First-principles data

DFT (r2SCAN) predicts that InGa5P6 (Pmm2) (remark: without LO-TO splitting) has a highest zone-center phonon of 387 cm⁻¹. hybrid DFT (HSE06) gives ferroelectric LiNbO3 (R3c) (-0.5% biaxial strain in the (11-20) plane) (remark: without LO-TO splitting) a highest zone-center phonon of 917 cm⁻¹. Experimentally, unstrained LiNbO3 (R-3) has a highest zone-centre phonon of 738 cm⁻¹ (powder, Raman scattering). HISS gives Cu5Si (P-62m) (remark: without LO-TO splitting) a highest zone-center phonon of 285 cm⁻¹. SG4 predicts that PtAu2Zn3 (P4/mmm) (remark: without LO-TO splitting) has a highest zone-center phonon of 200 cm⁻¹. DFT (PBEsol) gives NbAuLi (Cmme) (remark: without LO-TO splitting) a highest zone-center phonon of 363 cm⁻¹. hybrid DFT (HSE06) predicts that CdZn2SeTe2 (P2) (+2.4% [010] uniaxial strain, lateral dimensions fixed) (remark: without LO-TO splitting) has a highest zone-center phonon of 193 cm⁻¹. DFT (r2SCAN) gives BAl4AsSb4 (R3m) (remark: without LO-TO splitting) a highest zone-center phonon of 552 cm⁻¹. DFT (LDA) predicts that SnGeSeTe (P21/m) (uniaxial strain ∥ [010]: -1%) (remark: without LO-TO splitting) has a highest zone-center phonon of 205 cm⁻¹. DFT (r2SCAN) predicts that Sc2PBi (P63/mmc) (at 1.5 gigapascals) (remark: without LO-TO splitting) has a highest zone-center phonon of 309 cm⁻¹. PET-OMAD-S (machine-learned potential) gives CuZnIn (F-43m) (keeping the PtZnIn lattice) (remark: without LO-TO splitting) a highest zone-center phonon of 149 cm⁻¹. DFT (PBEsol) predicts that InAl2N3 (P-3m1) (remark: without LO-TO splitting) has a highest zone-center phonon of 701 cm⁻¹. DFT (PBEsol) gives RuO2 (P42/mnm) (-2.25% biaxial strain in the (001) plane) (remark: without LO-TO splitting) a highest zone-center phonon of 773 cm⁻¹. Experimentally, unstrained RuO2 (rutile, P42/mnm) has a highest zone-centre phonon of 715 cm⁻¹ (B2g, highest of Raman-active modes only, Raman scattering). DFT (PBEsol) predicts that IrNiSi2 (Pmm2) (remark: without LO-TO splitting) has a highest zone-center phonon of 396 cm⁻¹. rVV10 predicts that Ge2SSe3 (Pm) (keeping the Hf2SSe3 lattice) (remark: doubtful: differences from other cells or methods may come from unequal k-meshes, smearings or other settings; without LO-TO splitting) has a highest zone-center phonon of 276 cm⁻¹. DFT (r2SCAN) predicts that half-Heusler ScPtSb (remark: without LO-TO splitting) has a highest zone-center phonon of 228 cm⁻¹. DFT (PBEsol) predicts that Be3Zn5S7Se (P3m1) (remark: without LO-TO splitting) has a highest zone-center phonon of 623 cm⁻¹. PET-OMat-S (machine-learned potential) predicts that GaSnO3 (P-31m) (remark: without LO-TO splitting) has a highest zone-center phonon of 630 cm⁻¹. SOGGA predicts that AlB2-type CrB2 (P6/mmm) (+1.5% biaxial strain in the (11-20) plane) (remark: without LO-TO splitting) has a highest zone-center phonon of 954 cm⁻¹. MACE-MPA-0 (machine-learned potential) gives CdHgZn2Se4 (P-42m) (shear strain of +1.5% between the [110] and [001] directions) (remark: without LO-TO splitting) a highest zone-center phonon of 184 cm⁻¹. PET-OMAD-S (machine-learned potential) predicts that Ir3PtAl4 (P4/mmm) (remark: without LO-TO splitting) has a highest zone-center phonon of 409 cm⁻¹. DFT (PBEsol) predicts that half-Heusler TiCoSb (uniaxial strain ∥ [110]: -3%) (remark: without LO-TO splitting) has a highest zone-center phonon of 279 cm⁻¹. Experiment gives unstrained TiCoSb (half-Heusler, F-43m) a highest zone-centre phonon of 264 cm⁻¹ (300 K, Raman spectroscopy). DFT (PBEsol) gives LaTlOSe2 (Aem2) (remark: without LO-TO splitting) a highest zone-center phonon of 432 cm⁻¹. DFT (r2SCAN) predicts that InGa3As3N (Pm) (uniaxial strain ∥ [001]: +3.6%) (remark: without LO-TO splitting) has a highest zone-center phonon of 549 cm⁻¹. MACE-MPA-0 (machine-learned potential) predicts that MgScAlO4 (Imma) (remark: without LO-TO splitting) has a highest zone-center phonon of 656 cm⁻¹. Experimentally, MgScAlO4 (alloy, R-3m) has a highest zone-centre phonon of 840 cm⁻¹ (polarised Raman scattering).